DFT results

With GGA-PBEsol, we obtain for In2Al4NSb5 (P3m1, no. 156) (1.5 GPa) a calculated E_g of 0.00 eV. Calculations on tin disulfide (Fd-3m, no. 227) (+1.5% equibiaxial strain in (001)) with HSE06@PBE yield a calculated E_g of 1.94 eV. In experiments on unstrained SnS2 (2H, P-3m1), the band gap is 2.2 eV (indirect). With r²SCAN, we obtain for TlAuP2 (R3m, no. 160) a calculated E_g of 0.00 eV. With HSE, we obtain for Cd4S3Se (Amm2) (+3% uniaxial strain along [010], other dimensions held) a calculated E_g of 1.67 eV. With WC, we obtain for HfZrN2 (P-6m2, no. 187) a calculated E_g of 0.00 eV. With GGA-PBEsol, we obtain for NbMoO5 (Amm2, no. 38) (+1.2% equibiaxial strain in (001)) a calculated E_g of 0.00 eV. Calculations on AgYS2 (R-3m, no. 166) (with the lattice vectors of NaYS2) with HSE06@PBE yield a calculated E_g of 3.17 eV. With HSE06@PBE, we obtain for LaYAl2O6 (Imm2, no. 44) a calculated E_g of 6.09 eV. Calculations on Ge2SbInTe5 (P3m1, no. 156) with HSE yield a calculated E_g of 0.38 eV. With DFT-LDA, we obtain for an isolated sheet of VZrS2Se2 a calculated E_g of 0.00 eV. Calculations on tetragonal zinc fluoride with HSE06@PBE yield a calculated E_g of 6.06 eV. Measurements on it find a band gap of 7.0 eV. Calculations on MgZnO2 (Pmmn, no. 59) with GGA-PBEsol yield a calculated E_g of 2.32 eV. In the lab, MgZnO2 (alloy, P63mc) shows a band gap of 4.5 eV (film). Calculations on PtSnO2 (R-3m, no. 166) with PBE+U yield a calculated E_g of 0.00 eV. With HSEsol, we obtain for TiSi2O6 (C2) (+1.6% uniaxial strain along [010]) a calculated E_g of 6.06 eV. Calculations on AgSbHf2O6 (R3, no. 146) with optB88-vdW (remark: doubtful: it relaxed to a cell whose proportions differ from the given one's by over 8%) yield a calculated E_g of 2.36 eV. With SCAN, we obtain for Al2InGaO6 (R3) a calculated E_g of 3.45 eV. With MS2, we obtain for SnSiO4 (C2) (+3% uniaxial strain along [001]) a calculated E_g of 3.31 eV. Calculations on ScGaAlInO6 (R3, no. 146) (+1.5% [0001] uniaxial strain) with HSE yield a calculated E_g of 5.02 eV. Calculations on Ga3AlB2N6 (Amm2, no. 38) (1 GPa) with HSE06@PBE yield a calculated E_g of 3.35 eV. Calculations on Cd4TeSeS2 (Cm) with HSE yield a calculated E_g of 1.06 eV. With vdW-DF2, we obtain for silica (P6222, no. 180) (under +3.6% shear between [0001] and [11-20]) a calculated E_g of 5.47 eV. As measured, unstrained SiO2 (quartz, P3121) has a band gap of 9.0 eV (approximate). With GGA-PBE, we obtain for LuYO3 (P3m1, no. 156) (10 GPa) (remark: doubtful) a calculated E_g of 4.33 eV. Calculations on YSc2Al2N5 (R-3m, no. 166) with WC yield a calculated E_g of 0.35 eV. With HSE03, we obtain for AlTaO4 (Cmc21) a calculated E_g of 4.66 eV.